* tetragonal InRu2Ta (P4/mmm), Zn_In defect, 1 out of 8: r²SCAN+rVV10 energy of substitution -0.23 eV
* tetragonal CaBaSb (P4/nmm), (100)-oriented surface, 9.9 Å slab: HSE06 (remark: doubtful: it includes the strain energy of another functional's geometry) surface energy γ 0.38 J m-2
* rhombohedral HfSc2N2 (R-3m), neutral V_N defect, 35-atom host supercell: r2SCAN mean outward NN displacement Δr around the defect 0.056 Å, largest atomic shift in the host crystal 0.068 Å
* MgZn2V2O8 (C2/m): HSE06 calculated energy gap 4.62 eV
* orthorhombic Pb2CsCl5 (Immm), (100)-oriented surface, 4.3 Å slab: HLE16 ionization potential 7.92 eV
* NiPtFeMo, thin (100)-oriented layer, about 7 Å thick, with ruthenium in place of the outermost iron: optB86b-vdW (remark: doubtful) work function Φ 5.02 eV
* trigonal Zn4Cd12S4AsSe11 (P3m1): HSE06 calculated E_LUMO − E_HOMO 0.000 eV
* monoclinic HgTi2Br4 (C2/m), (010)-oriented surface, 8.6 Å slab: HISS electron affinity 3.57 eV
* Ga2AlN3 (P-4m2), neutral N vacancy (site 2 of 3), 48-atom cell: r2SCAN mean outward NN displacement Δr around the defect -0.038 Å, largest atomic shift in the host crystal 0.083 Å
* BaV3O8 (P21/m), F substituting for O (site 3 of 6), 1 in 32: HSE12 calculated E_LUMO − E_HOMO 3.174 eV, total spin moment per cell 5 μB, largest atomic spin magnetic moment 0.778 μB
* orthorhombic In2PtCu3Ce4 (Amm2): r2SCAN calculated energy gap 0.00 eV
* monoclinic Hf4Se5Te3 (Pm): LDA electronic density of states near the Fermi level (within about 0.4 eV) 0.193 states/eV per atom
* monoclinic Ni5Pt2Fe2 (C2/m): MACE-MPA-0 (machine-learned potential) mean atomic volume 12.4 A^3/atom
* monoclinic Ga2InTe3 (C2/m): HSE06+D3 calculated energy gap 1.64 eV
* La3Cu2BiO8 (P4mm), Fe substituting for Cu (site 1 of 2), 1 in 4: HSE06 (remark: doubtful) total spin moment per cell 4.591 μB
* TiIr2RhAl4 (R-3m), (11-20) surface, 8.5 Å film: HISS (remark: not the ground state; doubtful: it includes the strain energy of another functional's geometry) surface energy γ 1.92 J m-2
* cubic ReTe2 (rhenium ditelluride) (Pa-3), (001)-oriented surface, 13.1 Å slab: rVV10 (remark: doubtful: it includes the strain energy of another functional's geometry) surface energy γ 0.78 J m-2
* tetragonal BiMgBaF (P4/nmm), (100)-oriented surface, 11.6 Å slab: r²SCAN+D3(BJ)-ATM calculated direct band gap 1.028 eV; vs experiment: bulk BiMgBaF (LaOAgS-type (1111) tetragonal, P4/nmm): band gap 0.9 eV (powder, diffuse reflectance)
* AgCuAl (I4mm): EAM (force field) (remark: doubtful: it relaxed to a cell whose proportions differ from the given one's by over 8%; without LO-TO splitting) top zone-centre optical mode 249 cm-1
* tetragonal InPu (P4/mmm), (101)-oriented surface, 10.5 Å slab: LDA (remark: doubtful: it includes the strain energy of another functional's geometry) surface energy γ 1.12 J m-2
* hexagonal ZnBa (P63/mmc): r2SCAN formation enthalpy -0.20 eV per atom
* trigonal SnPd6Ca2 (P-3), neutral O_i defect, 27-atom cell, chemical potentials of the pure elements: HSE06 (remark: doubtful: it includes the strain energy of another functional's geometry) defect formation enthalpy ΔHf -1.00 eV
* BaSrZnAs2 (Cmc21), Al substituting for Zn, 1 in 6: r2SCAN unit-cell edge length a 4.456 Å, lattice constant b 17.15 Å, length of lattice vector c 7.592 Å, ⟨dNN⟩ (dopant site, 4-fold coordination) 2.597 Å, relative change in mean atomic volume 0.453 %
* trigonal Al4Ga4TeSe7 (P3m1), neutral V_Se defect (site 7 of 7), 48-atom host supercell: HSE06+D3(BJ) calculated largest Eg near the Fermi energy 0.888 eV, calculated E_LUMO − E_HOMO 0.888 eV